Compound	Symmetry	Theory	Result	experiment
Cd₆S₂Se₃Te	P3m1, No. 156	GGA-PBEsol	formation enthalpy -0.53 eV per atom	-
TiNbSi₄	I4/mmm, No. 139	AM05	density of states within about 0.2 eV of the Fermi energy 0.640 states/eV per atom	-
wurtzite gallium monoarsenide	-	PET-OMat-S (machine-learned potential)	volume per atom 23.8 Å^3/atom	GaAs (F-43m): volume = 22.59 Å³/atom (diffraction)
TiTaRu₂	Fm-3m, No. 225	GGA-PBE	a 6.258 Å; volumetric mass density 11.68 g/cm³; average nearest-neighbor distance 2.710 Å	-